Formula; Space group; Case; Functional; Remark; Result; expt.
Al2Se5; C2/m; neutral Al vacancy, 42-atom cell; HSE06+D3(BJ); doubtful: the moment doesn't fit the electron count, so bands are partly filled on this k-mesh; "theoretical width of the largest electronic gap close to E_F 1.630 eV; theoretical HOMO-LUMO gap 0.000 eV; total spin moment per cell 0.500 Bohr magnetons; largest on-site spin moment 0.082 Bohr magnetons"; -
thortveitite (Sc2Si2O7); -; Sb substitutional on Sc, 12.5% Sb substitution; r2SCAN+rVV10; -; "theoretical width of the largest electronic gap close to E_F 3.745 eV; theoretical HOMO-LUMO gap 3.745 eV"; -
Ge6S3SeTe2; Pm; -; HSE06; -; "theoretical width of the largest electronic gap close to E_F 0.832 eV; theoretical HOMO-LUMO gap 0.832 eV"; -
tetragonal MgGeP2; P-4m2, #115; neutral P antisite on the Ge site, cell size N_atoms = 32; HSE06; -; "theoretical width of the largest electronic gap close to E_F 0.793 eV; theoretical HOMO-LUMO gap 0.000 eV"; undoped MgGeP2 (sphalerite, F-43m): band gap 2.0 eV
tetragonal ZrGeO4; I4_1/amd, #141; -; HSE06; -; "theoretical width of the largest electronic gap close to E_F 6.364 eV; theoretical HOMO-LUMO gap 6.364 eV"; -
monoclinic AlNbO4; -; -; HSE06; -; "theoretical width of the largest electronic gap close to E_F 5.117 eV; theoretical HOMO-LUMO gap 5.117 eV"; -
monoclinic Cs2In2As2O; C2/m, #12; Te substitutional on As, 1-in-8 replacement; HSE06; -; "theoretical width of the largest electronic gap close to E_F 1.353 eV; theoretical HOMO-LUMO gap 0.000 eV"; -
monoclinic Bi3SbSe3; P2_1/m, #11; As substitutional on Bi (next to 1 Sb and 5 Se), 1-in-12 replacement; vdW-DF2; doubtful: the cells may differ in a second way, such as a distortion that only some of them made, so their differences needn't come from the stated change; "theoretical width of the largest electronic gap close to E_F 0.616 eV; theoretical HOMO-LUMO gap 0.616 eV"; -
cubic KTaO3; Pm-3m, #221; As substitutional on Ta, 25% As substitution; GW (G0W0@PBE); -; "theoretical width of the largest electronic gap close to E_F 3.440 eV; theoretical HOMO-LUMO gap 3.440 eV"; undoped KTaO3 (perovskite, Pm-3m): band gap 3.5 eV
tetragonal YNbO4; I4_1/a, #88; In substitutional on Y, 1-in-8 replacement; r2SCAN+rVV10+SOC; -; "theoretical width of the largest electronic gap close to E_F 3.931 eV; theoretical HOMO-LUMO gap 3.931 eV"; undoped YNbO4 (monoclinic fergusonite, C2/c): band gap 4.56 eV (powder, 300 K, diffuse reflectance)
tetragonal Cd4ZnTe5; I-4, #82; Se substitutional on Te (next to 3 Cd and 1 Zn), 1-in-15 replacement; HSE06; -; "theoretical width of the largest electronic gap close to E_F 1.572 eV; theoretical HOMO-LUMO gap 1.572 eV"; undoped Cd4ZnTe5 (alloy, F-43m): band gap 1.57 eV (300 K, optical transmission cut-on)
monoclinic As2Se3; C2/m, #12; Pd substitutional on As (6-fold site), 1-in-12 replacement; optB88-vdW; doubtful: the moment doesn't fit the electron count, so bands are partly filled on this k-mesh; "theoretical width of the largest electronic gap close to E_F 0.319 eV; theoretical HOMO-LUMO gap 0.000 eV"; As2Se3 (P21/c): band gap 1.99 eV (an indirect gap, at 10 K, by electroabsorption, on a single crystal)